Compound	Symmetry	System	Functional	Remark	Result	experiment
lanthanum scandium aluminum oxide La2ScAlO6	R-3	(11-20) face, 11.2 Å thick	DFT (PBE)	-	surface energy 0.99 J/m²	-
perovskite BaZrS3 (100) surface	-	14.2 Å thick	PET-OMAD-S (machine-learned potential)	-	surface energy 0.56 J/m²	-
wurtzite ZnS (10-10) surface	-	9.8 Å thick	HSE06@PBE	-	ionization potential 6.78 eV	ZnS (phase not stated): ionisation energy 7.5 eV (photothreshold)
ferroelectric LiNbO3	R3c	neutral Li vacancy, 40-atom cell	DFT (PBE)	-	mean outward shift of the defect site's first shell of neighbours 0.114 Å; largest shift of a host atom 0.151 Å	-
cadmium zinc sulfide CdZnS2	P3m1	(11-20) face, 5.9 Å thick	PBE+D3(BJ)	doubtful: it includes the strain energy of another functional's geometry	surface energy 0.54 J/m²	-
indium aluminum telluride In5Al3Te8	C2	-	DFT (PBEsol)	-	volume 29.6 Å³ per atom	-
aluminum indium gallium oxide AlInGa2O6	R3	Hg substitutional on Al, 1 out of 4	DFT (r2SCAN)	-	lattice constant a 5.128 Å; lattice constant c 13.69 Å; mean distance from the doped site to its 6 nearest neighbours 2.230 Å; change in volume per atom 3.079 %	-
lithium gallium sulfide LiGaS2	-	(11-20)-cut slab, film thickness ~8 Å, plane indexed on the ordered lattice	DFT (PBEsol)	-	electron affinity 3.99 eV	-
GeS2	P3221	(0001) surface, 9.2 Å film	DFT (r2SCAN)	-	ionization potential 6.89 eV	-
α-quartz SiO2	P3221	(0001) surface, 9.1 Å film	PBEsol+D3	-	electron affinity 4.67 eV	SiO2 (amorphous): electron affinity 0.9 eV (298 K)
sodium cadmium antimonide NaCdSb	Pnma	(010) face, 11.8 Å thick	DFT (r2SCAN)	-	mean distance to the nearest neighbour 2.959 Å; distance between the film's outermost nuclei 9.907 Å; shortest distance between two atoms 2.797 Å	-
Ge11Si3	Cm	In substitutional on Si (site 2 of 3), 1 out of 9	GFN1-xTB (tight binding)	-	calculated gap between filled and empty levels 0.000 eV	-
HgCdS2	Cm	neutral Hg vacancy (site 2 of 3), 36-atom cell, from the pure elements	DFT-LDA	doubtful: it includes the strain energy of another functional's geometry	formation energy 3.16 eV	-
FeB	Pnma	(001) surface, 5.9 Å film	DFT (PBEsol)	-	work function 4.82 eV	FeB (Pnma): work function 3.6 eV
Sb2S3	C2/m	two-dimensional crystal, 1L	PBE+D3	-	ionization potential 5.96 eV	-
In4Se3S	Cm	sheet, 1 layer	HSE06@PBE	-	calculated smallest direct gap 2.455 eV	-
Ni-Cu-Al compound NiCu2Al4	R3m	neutral Ni antisite on the Al site (site 2 of 4), 28-atom host supercell, chemical potentials taken from the elemental phases	DFT (r2SCAN)	doubtful: it includes the strain energy of another functional's geometry	formation energy -0.57 eV	-
TiO2-II	-	-	PET-OMat-S (machine-learned potential)	-	volume 10.5 Å³ per atom	TiO2 (P42/mnm): volume 10.40 Å³/atom (diffraction)
PtTe	P63/mmc	(10-10) surface, 18.3 Å film	PET-OMat-S (machine-learned potential)	-	surface energy 0.33 J/m²	-
MgH4ZnO4	P2/m	-	PBE+D3(BJ)	-	calculated band gap 3.11 eV	-
aluminum phosphide AlP	Imm2	As substitutional on P, -1% biaxial strain in the (110) plane, 1/16 doping	DFT (PBEsol)	-	lattice constant a 3.830 Å; lattice constant b 3.918 Å; lattice constant c 5.416 Å; mean distance from the doped site to its 4 nearest neighbours 2.425 Å; change in volume per atom 0.393 %	-
Sr2Cl3I	P-6m2	-	DFT-LDA	-	mean electron effective mass 0.45 electron masses	-
hafnium zirconium nitride HfZrN2	Pmmn	-	DFT (PBEsol)	-	volume 11.6 Å³ per atom	-
Fe-Co-Au compound Fe2CoAu	Pmmm	-	DFT (PBE)	-	Poisson's ratio (Hill average) 0.357; longitudinal speed of sound in a polycrystal 4.422 km/s; transverse speed of sound in a polycrystal 2.083 km/s; elastic Debye temperature 294.9 K	-
La2OS2 (010) surface	Pnma	8.1 Å thick	PBE+D3(BJ)	-	ionization potential 4.15 eV	-
VO2(R)	-	(001) face, 4.2 Å thick	DFT (PBEsol)	-	work function 4.78 eV	VO2 (P21/c): work function 4.81 eV
Ge2SiC	R3m	(11-20) surface, 5.3 Å film	rSCAN	doubtful: it includes the strain energy of another functional's geometry	surface energy 0.90 J/m²	-
RuPtGeSi (001) surface	P21	9.9 Å thick	DFT (PBE)	-	surface energy 1.46 J/m²	-
lithium cobalt niobium oxide Li2Co3NbO8	R-3m	Cd substitutional on Co, 1 out of 6	DFT (PBE)	-	lattice constant c 14.42 Å; mean distance from the doped site to its 6 nearest neighbours 2.268 Å; change in volume per atom 6.580 %	-
Te2GeO6	P21/c	P substituting for O (site 2 of 3), 1 in 24	DFT (PBEsol)	-	net spin moment of the cell 1 μB; largest spin moment on one atom 0.379 μB	-
W-Mo compound WMo2	Fmmm	(010) face, 6.7 Å thick	DFT (PBEsol)	-	surface energy 3.32 J/m²	-
TaMo3S6Se2	Pm	neutral Mo self-interstitial, 24-atom host supercell, chemical potentials taken from the elemental phases	PET-OMat-S (machine-learned potential)	doubtful: it includes the strain energy of another functional's geometry	formation energy 0.72 eV	-